First-principles data

| formula | space group | system | experimental value | functional | remark | result |
|---|---|---|---|---|---|---|
| anatase hafnium dioxide | - | - | HfO2 (phase not stated): density = 10.2 g/cm³ | GGA-PBEsol | - | cell length a 3.998 Å; unit cell dimension c 10.51 Å; theoretical density 8.323 g/cm^3; mean distance to the closest neighbouring atom 2.061 Å |
| beta-indium(II) selenide | No. 194 | +1.5% equibiaxial strain in (0001) | InSe (P63/mmc): band gap = 1.34 eV (as the energy of the lowest free exciton, at 17 K, by optical absorption, on a single crystal) | optB86b-vdW | doubtful: the gap is so narrow that the bands may be crossed or inverted | computed lowest direct band-gap energy E_dir 0.026 eV |
| InGaSe₂ | - | free-standing 2D crystal | - | HSE06@PBE | - | CBM depth below vacuum 3.75 eV |
| GeSiO₄ | No. 5 | +2% equibiaxial strain in (010) | - | GGA-PBE | - | average volume per atom 16.8 Å3/atom |
| BaPbTiSnO₆ | No. 82 | - | - | MACE-MPA-0+D3(BJ) (machine-learned potential) | - | average volume per atom 13.2 Å3/atom |
| α-chromic oxide | - | -3% equibiaxial strain in (0001) | unstrained Cr2O3 (R-3c): a = 4.96, c = 13.584 Å; unstrained Cr2O3 (corundum, R-3c): density = 5.21 g/cm³ | GGA-PBEsol | - | cell length a 4.708 Å; unit cell dimension c 14.19 Å; theoretical density 5.558 g/cm^3; mean distance to the closest neighbouring atom 1.922 Å; shortest Cr–X distance (X in the first shell) 1.922 Å; distance from chromium to the furthest atom in its first coordination sphere 1.991 Å |
| Nb4CAs3 | P3m1 | - | - | GGA-PBE | - | mean density of states in a window of roughly ±0.4 eV centred on EF 0.516 states/eV per atom |
| SnGeTe4 | P-3m1 | - | - | DFT-LDA | - | minimum optical phonon frequency ω_min at the Γ point (imaginary modes negative) 49.37 cm-1 |